{"compound": "Zn2SSe (11-20) surface", "space_group": "R3m, No. 160", "system": "7.8 Å thick film", "method": "DFT (PBE)", "remark": "doubtful: it includes the strain energy of another functional's geometry", "surface energy per unit area [J/m²]": 0.31}
{"compound": "TaNbP2", "space_group": "Pmm2", "system": "(010) surface, 14.9 Å film", "method": "MACE-MPA-0 (machine-learned potential)", "surface energy per unit area [J/m²]": 2.36}
{"compound": "wurtzite ZnO", "space_group": "P63mc", "system": "(10-10) surface, 8.5 Å film", "method": "SevenNet-l3i5 (machine-learned potential)", "surface energy per unit area [J/m²]": 0.84}
{"compound": "InSc2N3", "space_group": "Immm", "system": "(010) surface, 4.5 Å film", "method": "DFT (PBEsol)", "electron affinity [eV]": 2.75}
{"compound": "TaNbAsP", "space_group": "Imm2, No. 44", "method": "PET-OMAD-S (machine-learned potential)", "shear modulus (VRH average) [GPa]": 92.11, "E_Hill [GPa]": 236.0}
{"compound": "HfZrCl8", "space_group": "P2, No. 3", "method": "PBE+D3(BJ)", "average nearest-neighbor distance around Hf (CN = 6) [angstrom]": 2.483, "average nearest-neighbor distance around Zr (CN = 6) [angstrom]": 2.499}
{"compound": "HfZr2SiO8", "space_group": "I-4", "system": "neutral O interstitial, 24-atom cell, from the pure elements", "method": "DFT (PBEsol)", "defect formation energy [eV]": 2.06}
{"compound": "BiSbS3", "system": "sheet", "method": "HSE06@PBE", "computed band gap [eV]": 1.74}
{"compound": "CrCl3 (chromium(III) chloride)", "space_group": "P3212, No. 153", "system": "sheet, layer count 1", "method": "rev-vdW-DF2", "mean nearest-neighbour (NN) spacing [angstrom]": 2.342, "out-of-plane distance between the outermost atoms [angstrom]": 2.669, "lattice parameter a [angstrom]": 5.952}
{"compound": "PbSiGe2", "space_group": "P3m1", "system": "(11-20) surface, 10.6 Å film", "method": "r2SCAN+SOC", "remark": "doubtful: it includes the strain energy of another functional's geometry", "surface energy per unit area [J/m²]": 0.75}
{"compound": "GdN (gadolinium nitride)", "system": "(001) film, about 10 Å thick, with titanium in place of the outermost gadolinium", "method": "DFT (PBE)", "DOS near E_F (about ±0.2 eV) [states/eV per atom]": 0.415, "spin polarisation near the Fermi level [%]": -17.26, "maximum site-projected spin moment [μ_B]": 6.789}
{"compound": "AuCd-type MoPt (100) surface", "system": "9.0 Å thick film", "method": "DFT (PBE)", "mean nearest-neighbour (NN) spacing [angstrom]": 2.673, "slab thickness between the outermost nuclei [angstrom]": 6.747, "shortest nearest-neighbor distance [angstrom]": 2.642}
{"compound": "Mg2Cd2Se3Te", "space_group": "P3m1, No. 156", "system": "neutral Mg monovacancy (V_Mg) (next to 4 Se), supercell of 32 atoms", "method": "r2SCAN+D4", "remark": "doubtful: the moment doesn't fit the electron count, so bands are partly filled on this k-mesh", "cell spin magnetic moment [μ_B]": 1.591, "maximum site-projected spin moment [μ_B]": 0.240}
{"compound": "Ni2B (dinickel boride)", "space_group": "I4/mcm, No. 140", "system": "(100)-oriented surface, 7.4 Å thick film", "method": "r2SCAN meta-GGA", "electron work function [eV]": 4.38}
{"compound": "rock-salt sodium hydride", "system": "Na-site Sn (Sn_Na), 1 of 16 replaced", "method": "PET-OMat-S (machine-learned potential)", "substitution energy E_sub [eV]": 2.78}
{"compound": "rutile iridium oxide (100) surface", "system": "4.5 Å thick film", "method": "PET-OMat-S (machine-learned potential)", "surface energy per unit area [J/m²]": 1.81}
{"compound": "TaNbN", "space_group": "P3m1", "method": "DFT (PBEsol)", "DOS near E_F (about ±0.4 eV) [states/eV per atom]": 0.417}
{"compound": "SnSSe", "space_group": "P1, No. 1", "system": "Sn-site Ga (Ga_Sn) (next to 5 S and 1 Se), 1 of 8 replaced", "method": "DFT-LDA", "computed largest energy gap near the Fermi level [eV]": 0.374, "computed HOMO-LUMO gap [eV]": 0.000, "measured": "SnSSe (alloy, P-3m1): band gap = 1.59 eV (nanostructure, diffuse reflectance)"}
{"compound": "Sc6In2GaN9", "space_group": "P-31m, No. 162", "method": "LDA (VWN)", "computed largest energy gap near the Fermi level [eV]": 0.891, "computed HOMO-LUMO gap [eV]": 0.891}
{"compound": "NbPtS4", "system": "sheet", "method": "DFT (PBE)", "electron work function [eV]": 5.30}
{"compound": "ScAu2 (001) surface", "space_group": "I4/mmm, No. 139", "system": "4.4 Å thick film", "method": "WC", "DOS near E_F (about ±0.2 eV) [states/eV per atom]": 0.753}
{"compound": "PtAu", "space_group": "P-6m2", "system": "(11-20) surface, 4.2 Å film", "method": "DFT (PBEsol)", "DOS near E_F (about ±0.2 eV) [states/eV per atom]": 1.225}
{"compound": "HfNF (110) surface", "space_group": "F-43m, No. 216", "system": "5.4 Å thick film", "method": "HSE06@PBE", "computed lowest direct band-gap energy E_dir [eV]": 4.112}
{"compound": "InGaNAs", "space_group": "R3m", "system": "(11-20) surface, 3.7 Å film", "method": "PET-OMat-S (machine-learned potential)", "remark": "doubtful: the cell's symmetry or starting geometry may have kept it from a lower structure", "surface energy per unit area [J/m²]": -0.01}
{"compound": "spinel zinc rhodium oxide", "method": "DFT-LDA", "average volume per atom [A^3/atom]": 10.7, "measured": "volume = 11.12 Å³/atom (diffraction)"}
{"compound": "Hf5SiN8", "space_group": "F-43m", "system": "Al substituting for Hf (6-fold site), 20% Al", "method": "WC", "remark": "doubtful: the moment doesn't fit the electron count, so bands are partly filled on this k-mesh", "cell spin magnetic moment [μ_B]": 0.844, "maximum site-projected spin moment [μ_B]": 0.140}
{"compound": "InCu7O4", "space_group": "C2/m, No. 12", "method": "DFT (PBEsol)", "lattice parameter a [angstrom]": 6.275, "unit cell dimension b [angstrom]": 5.902, "lattice parameter c [angstrom]": 9.159}
{"compound": "Ru (ruthenium)", "system": "(0001)-oriented surface, 6.4 Å thick film", "method": "DFT (PBE)", "DOS near E_F (about ±0.2 eV) [states/eV per atom]": 0.955}
{"compound": "CsAgF3", "space_group": "I4/mcm, No. 140", "system": "Cs-site K (K_Cs), 1 of 6 replaced", "method": "DFT (PBEsol)", "substitution energy E_sub [eV]": 0.21}
{"compound": "SiC (silicon carbide)", "space_group": "C2/m, No. 12", "system": "(100)-oriented surface, 19.9 Å thick film", "method": "DFT-LDA", "electron affinity [eV]": 3.80, "measured": "SiC (phase not stated): electron affinity = 4 eV"}
{"compound": "Cu2ICl", "space_group": "P-4m2, No. 115", "method": "PET-OMat-S (machine-learned potential)", "remark": "doubtful: the cell and its end members may not have kept one structure", "excess enthalpy over a mechanical mixture of F-43m CuI and F-43m CuCl [meV/atom]": 22.23}
{"compound": "scheelite-type yttrium orthovanadate", "method": "DFT (PBE)", "computed lowest direct band-gap energy E_dir [eV]": 2.663, "measured": "YVO4 (zircon, I41/amd): band gap = 3.8 eV (single crystal, optical absorption and reflectance)"}